Computed values

| crystal | space group | case | theory | remark | result | measured |
|---|---|---|---|---|---|---|
| Co2MnPd | #99 | uniaxially strained by +1.5% along [001], zero transverse strain | PBE | - | net moment 1.8 μB per atom | - |
| N11Si6Y3 | #100 | -1% strain applied along the [001] axis | PBE | - | volume 12 Å³ per atom | - |
| HfNNbO3 | #4 | - | r2SCAN | - | shortest distance from Nb to its first shell of neighbours 1.937 Å; longest distance from Nb to its first shell of neighbours 2.228 Å | - |
| MoS2 | - | freestanding sheet, lattice fixed to that of TaS2 | r2SCAN | - | density of states within about 0.2 eV of the Fermi level 0.417 states/eV per atom | - |
| Y3Sc2InN6 | P2/m | -0.75% uniaxial strain along [100] | PW91 | - | mean electron mass 0.26 electron masses | - |
| Al4TeSe2S | P3m1 | - | PBE+D3(BJ) | - | lattice constant a 3.772 Å; lattice constant c 16.36 Å; density 3.507 g/cm³; mean distance to the nearest neighbour 2.473 Å | - |
| B2GaN4Sc | #156 | lattice fixed to that of GaAlB2N4 | rev-vdW-DF2 | - | density of states within about 0.2 eV of the Fermi level 0.466 states/eV per atom | - |
| InGaAlSb3 | P3m1 | - | PBE | - | energy of formation -0.1 eV per atom | - |
| Pb2SiN2Cl2 | C2/m | - | PBE | - | energy of formation -0.4 eV per atom | - |
| Ba2BiO6Ta | #225 | lattice fixed to that of Pb2BiTaO6 | LDA | - | computed band gap 2.5 eV | Ba2BiO6Ta (R-3): band gap 3.2 eV (film, 40 nm, optical absorption) |
| ordered Mg0.125Zn0.875O | #12 | - | rigid-ion Morse (force field) | - | volume 9 Å³ per atom | - |
| GaHgInTe4 | #82 | (001)-plane biaxial strain: +0.75% | PET-OMAD-S (machine-learned potential) | without LO-TO splitting | top optical phonon 200 cm⁻¹ | - |
| Al2CoNi | #123 | (110)-plane biaxial strain: -1.2% | LAK | - | net moment 0.3 μB per atom | - |
| RbBr | P63/mmc | - | PBEsol | - | computed smallest direct gap 4.112 eV | RbBr (rock salt, Fm-3m): band gap 7.2 eV (mostly low-temperature values) |
| BN | - | freestanding sheet | r2SCAN | - | energy of formation -1.4 eV per atom | - |
| Sc2GaAlO6 | Cm | - | LDA | - | elastic Debye temperature 595.4 K | - |